Computed values

* B$_2$NiTi (space group Cmcm): r2SCAN calculated density 5.86 g/cm³, E$_{hull}$ (compound itself excluded from the hull) 102 meV per atom, atomization energy per atom 6.19 eV atom⁻¹, D(E$_F$) 0.29 per eV per atom
* BCPSi (space group Pmm2): r2SCAN+rVV10 bulk modulus 197 GPa
* BaTe$_5$Yb$_4$ (space group R$\bar{3}$m), (0001) slab: r2SCAN+rVV10 surface energy per unit area 0.96 J m⁻²
* AgAl$_8$O$_{48}$Y$_{23}$ (space group Pm): r2SCAN magnetization M 0.00 μB/atom
* CdK$_2$P$_2$Zn (space group Pmmn): r2SCAN magnetization M 0.00 μB/atom
* Au$_3$CuIn$_2$Zr$_2$ (space group P$\bar{4}$m2): HSE06 calculated density 11.82 g/cm³
* Cs2Mg2Mo3O12 (space group P213), (100) surface: r2SCAN surface energy per unit area 0.47 J m⁻²
* B$_2$Na$_4$O$_5$ (space group C2/c): HSE06 magnetization M 0.00 μB/atom
* Ge2SiO6 (space group P42/mnm): HSE06 magnetization M 0.00 μB/atom
* As$_8$Sc$_{15}$ (space group P$\bar{4}$m2): r2SCAN rigidity modulus 63 GPa, modulus of elasticity 153 GPa
* N$_8$Si$_5$Sr$_2$ (space group Pmn2$_1$): an estimate of Ce³⁺'s light (PBEsol ΔSCF and a learned potential's force constants) estimated Ce³⁺ Stokes shift 0.32 eV, estimated bandwidth of each component of the Ce³⁺ emission doublet at 300 K 231 meV
* HfMgO$_3$ (space group R3c): HSE06 (remark: without LO-TO splitting) top zone-centre optical mode 767 cm-1
* Ga$_3$Rh$_8$Ti$_5$ (space group Cm): r2SCAN calculated density 9.27 g/cm³, atomization energy per atom 5.58 eV atom⁻¹, D(E$_F$) 0.351 per eV per atom
* As$_4$CdMgSi$_2$ (space group I$\bar{4}$): r2SCAN+rVV10 calculated density 4.38 g/cm³, E$_{hull}$ (compound itself excluded from the hull) -2 meV per atom, atomization energy per atom 3.43 eV atom⁻¹
* Al$_7$LiN$_6$O$_2$ (space group P$\bar{3}$m1): r2SCAN elongation of the Wulff polyhedron 1, flatness of the Wulff construction 2.38, percentage of total facet area from the dominant form in the equilibrium morphology 56 %, ⟨γ⟩_Wulff 1.53 J m⁻², E$_{form}$ (5 nm NP) -1.706 eV atom⁻¹, ECS sphericity 0.79
* BFe$_4$Sc (space group P6/mmm): r2SCAN atomic volume 12.3 Å³/atom
* Li$_{29}$Zn$_2$O(CN$_2$)$_{15}$(NH$_2$) (space group Cm): r2SCAN STH binding energy 0.84 eV, self-trapped hole (STH) level above E$_v$ 1.69 eV
* Cr$_2$O$_{12}$SiZr$_2$ (space group C2/c): r2SCAN bulk modulus 46 GPa
* Cr$_3$MgN$_4$ (space group Pm$\bar{3}$m): r2SCAN largest atom-resolved magnetic moment 2.22 μ_B, spontaneous magnetization 0.00 T, abs(P(E$_F$)) 0.00 %, energetic preference for ferromagnetism over the lowest-lying alternative ordering -149 meV per magnetic atom
* Pd7Se4 (space group P21212): HSE06 atomic volume 17.4 Å³/atom
* KO$_3$RbSn$_2$ (space group R$\bar{3}$m), (0001) slab: r2SCAN surface energy per unit area 0.25 J m⁻²
* Al$_3$InSb$_4$ (space group I$\bar{4}$2m): HSE06+D3 calculated minimum direct band gap 1.76 eV, calculated fundamental gap including spin–orbit effects 1.37 eV, calculated density 4.84 g/cm³, E$_{hull}$ (compound itself excluded from the hull) 2 meV per atom
* N$_{16}$Sc$_{13}$Zr$_2$ (space group I4/mmm): r2SCAN E$_{form}$ -2.02 eV atom⁻¹
* chalcopyrite As$_2$MnSn: HSE06+D3 calculated energy gap 1.66 eV
* Cl$_2$GeS (space group Pna2$_1$): HSE06 calculated energy gap 4.60 eV
* Al$_4$Cu$_9$Sr (space group R3c), (10$\bar{1}$7) slab: r2SCAN surface energy per unit area 1.51 J m⁻²
* N$_{12}$Nb$_6$Sc$_5$ (space group R$\bar{3}$m): r2SCAN (remark: the magnetic order is undecided) largest atom-resolved magnetic moment 0.14 μ_B, spontaneous magnetization 0.03 T, abs(P(E$_F$)) 60 %
* CdSiO3 (space group P-1): r2SCAN calculated energy gap 3.31 eV; vs lab value: CdSiO3 (P21/c): band gap 5.1 eV (powder, 10 K, synchrotron UV-VUV luminescence excitation edge)
* ScIrAl2 (space group Fm-3m): r2SCAN+rVV10 calculated energy gap 0.00 eV
* beta′-MoO$_3$: G₀W₀@r2SCAN (with r2SCAN's spin-orbit coupling added) calculated energy difference between the lowest direct and fundamental quasiparticle gaps (G₀W₀ including spin–orbit coupling) 0.00 eV
* modified spinel Mg$_2$O$_4$Si: r2SCAN STH binding energy 1.04 eV, self-trapped hole (STH) level above E$_v$ 2.49 eV
* CoNiO$_2$ (space group C2/m): r2SCAN rigidity modulus 90 GPa, modulus of elasticity 234 GPa